Simulation summary

## Co₂Hf₂Hg₂Ti [I4/mmm, no. 139]
r2SCAN results
volume: 17.3 Å³/atom

## Co₃FeMnSi [P3m1, no. 156], dilute Cu dopant
r2SCAN results
heat of solution of Cu: 0.75 eV
heat of solution of Cu at saturation: 0.75 eV
change of volume by one atom of Cu: 5.6 Å³
excess of the heat at saturation over that from the element: 0.00 eV

## α-O₂Pt [P3̄m1, no. 164]
optB86b-vdW results
density: 10.71 g/cm³
energy above competing phases: 45 meV/atom
experimental value: density 10.2 g/cm³

## Ge₃Sc [Cmcm, no. 63], face: (0 1 0)
r2SCAN results
mean surface energy of the equilibrium shape: 0.99 J/m²
share of the equilibrium shape on its main form of face: 30 %
flatness of the equilibrium shape: 1.04
elongation of the equilibrium shape: 1.07
sphericity of the equilibrium shape: 0.96
formation energy of a 5 nm particle: -0.241 eV per atom

## Bi₃S₆Sb [Pm, no. 6]
r2SCAN results
bulk modulus: 27 GPa

## MgInAsTe [R3m]
r2SCAN results
energy of formation: -0.67 eV/atom

## BCu₂KS₃ [Pnma, no. 62]
HSE06+D3 results
volume: 18.1 Å³/atom

## Ca₇CdSb₁₆Zn₁₆ [C2/m, no. 12]
HSEsol results
net moment: 0.00 μB/atom

## KAg2VO4 [I4/mcm]
r²SCAN+rVV10, without spin-orbit coupling, averaged at 300 K, over all directions results
mean hole mass: 4.18 mₑ

## AuNNi₃ [Pm3̄m, no. 221]
PBEsol results
shear modulus: 69 GPa
Young's modulus: 189 GPa

## CrPt₂(0 0 1) surface [I4/mmm, no. 139]
r2SCAN results
surface energy: 1.61 J/m2

## IPZn₂ [Pna2₁, no. 33]
r²SCAN+rVV10 results
calculated band gap: 2.46 eV

## LiPt₄Te₄ [P3̄m1, no. 164]
r²SCAN+D4 results
volume: 22.1 Å³/atom

## HHgPt₄Sn₇ [R3m, no. 160], without spin polarization
r2SCAN results
volume: 21.4 Å³/atom

## mixed-valence perovskite AuCsI₃
r²SCAN+rVV10 results
bulk modulus: 16 GPa

## Ac2Si2S7 [P21/c], neutral Si vacancy, Si-rich
r2SCAN results
defect formation energy: 3.75 eV

## Mg₃O₄Zn [Cm, no. 8], O vacancy defect
the study of a defect (r²SCAN, against HSE06's band edges) results
defect's formation energy in mid-gap, under the growth that favours it: 2.27 eV

## AlNaP₂S₆(0 0 1) surface [C2, no. 5]
r²SCAN+rVV10 results
ionization energy: 6.84 eV

## AgNaO₄Sc₂ [P6₃/mmc, no. 194]
r²SCAN+rVV10 results
calculated band gap: 3.21 eV

## Cu₂NaO₁₂Ta₄ [Immm, no. 71]
HSE06 results
volume: 11.5 Å³/atom

## Ga₂GeSnTe₂(0001) surface [R3m, no. 160]
r²SCAN+rVV10 results
surface energy: 0.12 J/m2

## FeSi-type RuSi [P213]
r²SCAN+rVV10 results
density: 8.29 g/cm³
energy above competing phases: -76 meV/atom
cohesive energy: 6.42 eV/atom
experimental value: density 8.3 g/cm³ (cubic, T^4)

## VZn₄Zr [P6₃mc, no. 186]
r2SCAN results
largest atomic moment: 2.48 μB
magnetisation: 0.35 T
size of the spin polarisation at Fermi level: 5 %
lead of parallel spins over the best other order: 14 meV per magnetic atom

## CdZn3O4 [P-43m]
HSE06 results
volume: 12.9 Å³/atom

## Cu₄Pd₁₂S₄Se₃ [I4̄3m, no. 217]
r2SCAN results
net moment: 0.00 μB/atom

## FeCo5 [Cmmm]
r2SCAN results
density: 8.73 g/cm³
energy above competing phases: 6 meV/atom
cohesive energy: 4.78 eV/atom
states at Fermi level: 0.79 per eV per atom

## Cu₂Si₂Sm(1 0 2) surface [I4/mmm, no. 139]
r2SCAN results
work function: 3.54 eV

## cubic perovskite F₃MgTl
a hybrid's calculation of manganese's light (HSE06 ΔSCF on r²SCAN+U's structure, scaled to measurement) results
energy of Mn²⁺'s emission: 2.25 eV

## B₇BeLa₂ [Pnma, no. 62]
r²SCAN+rVV10 results
volume: 11.9 Å³/atom

## Al₄C₄Zr [P3̄m1, no. 164]
r2SCAN results
net moment: 0.00 μB/atom

## Ge₄In₃Te₁₂Zn₄ [P3m1, no. 156]
r²SCAN+rVV10 results
density: 6.18 g/cm³
energy above competing phases: 82 meV/atom
cohesive energy: 2.90 eV/atom
states at Fermi level: 0.16 per eV per atom

## Ac₂AsKTe₂ [P3̄m1, no. 164]
r²SCAN+rVV10 results
density: 6.02 g/cm³
energy above competing phases: 17 meV/atom
cohesive energy: 4.52 eV/atom